{"compound": "L12 Al₃Y", "space_group": "Pm3̄m, #221", "method": "GGA-PBEsol", "volume [Å³/atom]": 18.8}
{"compound": "Ba2GeO4", "space_group": "Ama2", "method": "r2SCAN+D3(BJ)-ATM", "volume [Å³/atom]": 17.8}
{"compound": "Pt4Ta3Nb", "space_group": "I4/mmm", "method": "GGA-PBEsol", "volume [Å³/atom]": 15.9}
{"compound": "TiVNb₂O₈ (titanium vanadium niobium oxide)", "space_group": "Immm, #71", "method": "GGA-PBEsol", "volume [Å³/atom]": 10.9}
{"compound": "MgIn₂Se₄ (magnesium indium selenide)", "space_group": "I4̄2m, #121", "method": "GGA-PBEsol", "volume [Å³/atom]": 27.7}
{"compound": "Mg-Ga compound MgGa₃", "space_group": "Pm3̄m, #221", "method": "PBEsol+SOC", "volume [Å³/atom]": 17.7}
{"compound": "Ti₃NbC₄ (titanium niobium carbide)", "space_group": "R3̄m, #166", "method": "r2SCAN-L", "volume [Å³/atom]": 10.5}
{"compound": "Ag-In-Sn compound Ag₄InSn", "space_group": "Amm2, #38", "method": "SevenNet-0 (machine-learned potential)", "volume [Å³/atom]": 20.1}
{"compound": "2H-WS₂", "space_group": "P6₃/mmc, #194", "system": "at 4 GPa", "method": "rev-vdW-DF2", "volume [Å³/atom]": 16.9, "expt.": "WS2 (P63/mmc) at ambient pressure: volume = 17.68 Å³/atom (diffraction)"}
{"compound": "CoPt4", "space_group": "I4/m", "method": "MACE-MPA-0 (machine-learned potential)", "volume [Å³/atom]": 14.9}
{"compound": "Zr₃Pt₃GeSi₂", "space_group": "Imm2, #44", "method": "HSE", "volume [Å³/atom]": 19.0}
{"compound": "Pd-Zn compound Pd₅Zn", "space_group": "Cmmm, #65", "method": "optB86b-vdW", "volume [Å³/atom]": 14.6}
{"compound": "TiN (titanium nitride)", "system": "-1.2% biaxial strain in the (111) plane", "method": "GFN1-xTB (tight binding)", "volume [Å³/atom]": 9.1, "expt.": "unstrained TiN (Fm-3m): volume = 9.51 Å³/atom (diffraction)"}
{"compound": "Au-Ag-Zn compound Au₂AgZn", "space_group": "P4/mmm, #123", "system": "at 16 GPa", "method": "HISS", "volume [Å³/atom]": 15.1}
{"compound": "Ni₂Si₃ (nickel silicide)", "space_group": "P6₃/mmc, #194", "method": "AM05", "volume [Å³/atom]": 12.7}
{"compound": "YZrN2", "space_group": "C2/m", "method": "HSE", "volume [Å³/atom]": 13.0}